{"formula": "RuCoNiSi6", "sg": "P3m1", "case": "ε = +2% along [1-100], all other strain components zero", "xc": "DFT (PBEsol)", "N(E) within ~0.2 eV of E_F [states/eV per atom]": 0.356, "E_strained − E_unstrained [meV per atom]": 4.048, "longitudinal stress in uniaxial tension (+) or compression (−) [GPa]": 4.744}
{"formula": "L12 Ni3Fe", "sg": "Pm-3m", "case": "-1.2% biaxial strain in the (001) plane", "xc": "DFT (PBE)", "magnetization M [Bohr magnetons per atom]": 1.18, "experimental value": "unstrained Ni3Fe (Pm-3m): saturation moment per atom = 1.183 μB (magnetic induction)"}
{"formula": "ordered Sc0.5Al0.5N", "sg": "P4/mmm", "xc": "DFT (PBE)", "C33 [GPa]": 371.0, "C44 [GPa]": 200.3}
{"formula": "VSSe", "sg": "P3m1", "case": "-2% (0001) biaxial strain", "xc": "PBE+D3(BJ)", "cell parameter a [angstrom]": 3.147, "c lattice constant [angstrom]": 24.20, "density [g/cm3]": 5.181, "mean nearest-neighbor separation [angstrom]": 2.381, "shortest S–neighbor distance in the first coordination shell [angstrom]": 2.313, "maximum first-shell S–neighbour separation r_max [angstrom]": 2.342}
{"formula": "cubic PbTiO3", "sg": "Pm-3m", "xc": "r2SCAN meta-GGA", "enthalpy of formation [eV/atom]": -2.52, "experimental value": "PbTiO3 (macedonite, P4mm): formation enthalpy = -1198.7 kJ/mol, or -2.4847 eV/atom (298.15 K)"}
{"formula": "BaCdPF", "sg": "P4/nmm", "case": "+1.5% biaxial strain in the (001) plane", "xc": "DFT-LDA", "volume [Å^3/atom]": 21.1}
{"formula": "In2GaAlP4", "sg": "R3m", "case": "at 3 GPa", "xc": "r2SCAN meta-GGA", "cell parameter a [angstrom]": 3.968, "c lattice constant [angstrom]": 39.02, "density [g/cm3]": 4.216, "mean nearest-neighbor separation [angstrom]": 2.396, "shortest Al–neighbor distance in the first coordination shell [angstrom]": 2.342, "maximum first-shell Al–neighbour separation r_max [angstrom]": 2.395}
{"formula": "Al3B5N8", "sg": "P3m1", "xc": "PBE+D3(BJ)", "volume [Å^3/atom]": 10.0}
{"formula": "HfTaSi2O8", "sg": "C2/m", "case": "-2.25% (100) biaxial strain, out-of-plane dimension fixed", "xc": "PBE+D3(BJ)", "remark": "doubtful", "N(E) within ~0.4 eV of E_F [states/eV per atom]": 0.080}
{"formula": "Ga2CO", "sg": "P3m1", "xc": "DFT (PBEsol)", "enthalpy of formation [eV/atom]": -0.48}
{"formula": "HoB2", "sg": "P6/mmm", "case": "+1% (0001) biaxial strain", "xc": "WC", "magnetization M [Bohr magnetons per atom]": 1.27, "experimental value": "unstrained HoB2 (P6/mmm): saturation moment per atom = 3.003 μB (single crystal, 2 K, SQUID magnetization at 5 T along the easy axis)"}
{"formula": "LiMg2Pt", "sg": "Fm-3m", "xc": "TPSS", "calculated energy gap [eV]": 0.00}